First-principles data

With PBE0@PBE, we obtain for Ba2BiTaO6 (Pmm2) a computed band gap of 3.57 eV. When Ba2BiTaO6 (R-3) is measured, the band gap is 3.2 eV (film, 40 nm, optical absorption).